First-principles data

We ran r2SCAN+D3(BJ)-ATM on rhombohedral Na₂Li₂SrP₂ (R-3m) and found that its volume is 20.4 Å³ per atom.
We ran DFT-HSE06 on tetragonal SrTa₂Si₂C (P4/mmm) and found that its volume is 17.7 Å³ per atom.
We ran PET-OMAD-S (machine-learned potential) on Li2AlInSe4 (I-4) and found that its volume is 24.3 Å³ per atom.
We ran r2SCAN+D3(BJ) on C5P4 (R3c) (at 1 GPa) and found that its volume is 19.4 Å³ per atom.
We ran DFT-PBEsol on cubic NiAlGe (F-43m) (at 8 GPa) and found that its volume is 13.8 Å³ per atom.
When tetragonal Ti₃NbC₂N₂ (P4mm) is calculated with DFT-PBEsol, the volume is 9.9 Å³ per atom.
We ran DFT-r2SCAN on tetragonal GeSi₃ (P-4m2) (-1.5% biaxial strain in the (001) plane) and found that its volume is 20.3 Å³ per atom.
When NaInH4 (Cmcm) is calculated with DFT-r2SCAN, the volume is 14.9 Å³ per atom.
We ran WC on Mo2TaSi3 (Amm2) and found that its volume is 14.6 Å³ per atom.
When tetragonal HfPtZnCu (I-4m2) is calculated with DFT-PBEsol, the volume is 15.1 Å³ per atom.
When Hf₂AlN MAX phase is calculated with r2SCAN+rVV10, the volume is 15.5 Å³ per atom.
We ran DFT-r2SCAN on α-diplatinum silicide (-1% uniaxial strain along [001]) and found that its volume is 15.4 Å³ per atom. As measured, unstrained Pt2Si (I4/mmm) has a volume of 15.49 Å³/atom (diffraction).